According to WC, Ag3AuSe2 (R-3c) (remark: doubtful: it includes the strain energy of another functional's geometry) has a formation energy of 0.02 eV/atom. As measured, Ag3AuSe2 (I4132) has a formation enthalpy of -77 kJ/mol (at 298 K, by galvanic cell measurements).

At the AM05 level, TiPtZn (P4mm, #99) (remark: doubtful: it includes the strain energy of another functional's geometry) shows a formation energy of -0.60 eV/atom.

According to SOGGA, AgGe2SiP4 (Fmm2, #42) has a formation energy of 0.00 eV/atom.

According to r²SCAN, BaZn2P2 (I4/mmm, #139) has a formation energy of -0.82 eV/atom.

At the r2SCAN+D3(BJ) level, defect chalcopyrite ZnIn2Se4 shows a formation energy of -0.74 eV/atom.

According to HSE06, La3YSc2Se3S3 (Cm, #8) has a formation energy of -2.12 eV/atom.

According to PET-OMAD-S (machine-learned potential), Ti3MoAl4 (C2/m) has a formation energy of -0.36 eV/atom.

At the PBEsol level, SrZrPt2 (P4/mmm) shows a formation energy of -0.88 eV/atom.

According to PET-OMAD-S (machine-learned potential), CaAu2Al (R-3m, #166) has a formation energy of -0.62 eV/atom.

At the PBEsol level, Pt2Zn4AlSi (P-6m2) shows a formation energy of -0.45 eV/atom.

At the PBEsol level, LaCuSe2 (Pmma) shows a formation energy of -1.15 eV/atom.

At the HSE06 level, In3Al3N2As4 (P3m1, #156) shows a formation energy of -0.16 eV/atom.